DFT results

RuPt₃Ni₄Si₈ [No. 6] by GGA-PBE → density of electronic states g(E) within roughly 0.4 eV on either side of the Fermi level 0.319 states/eV per atom
Ca₃BPO₃ [No. 194] by optB86b-vdW (remark: doubtful) → hole eff. mass (directional harmonic avg.) 1.374 m0
BiSb₃Se₄Te₂ [No. 6], +3% biaxial strain parallel to (001), zero out-of-plane strain by PBE+D3(BJ) → avg. NN distance r_NN 2.863 Å, minimum first-shell distance around Se 2.724 Å, d_max from Se to its first coordination shell 2.999 Å
HfMoSe5 [I4mm], at 2 GPa by GGA-PBEsol → cell parameter a 6.719 Å, cell length c 11.68 Å, ρ 4.216 g cm⁻³, avg. NN distance r_NN 2.367 Å, minimum first-shell distance around Se 2.299 Å, d_max from Se to its first coordination shell 2.494 Å
SbO [Pm-3m] by AM05 → average volume per atom 17.0 Å3/atom
orthorhombic ZnGeN2 [Pna21] by GGA-PBE → theoretical bandgap 1.79 eV [measured: band gap = 3.42 eV (powder)]
ordered Sn₀.₅Ge₀.₅ [No. 194] by GGA-PBEsol (remark: doubtful: it relaxed to a cell whose proportions differ from the given one's by over 8%) → polycrystalline longitudinal sound velocity 3.615 km s⁻¹, shear sound speed (polycrystalline) 1.702 km s⁻¹, Debye temperature from elastic constants 199.4 K
caesium silver indium chloride double perovskite [No. 225], +2% strain along [111], no Poisson relaxation by GGA-PBEsol (remark: without LO-TO splitting) → maximum zone-center phonon frequency (no LO-TO splitting) 267 1/cm [measured: unstrained Cs2AgInCl6 (Fm-3m): highest zone-centre phonon = 298 cm⁻¹ (powder, Raman spectroscopy)]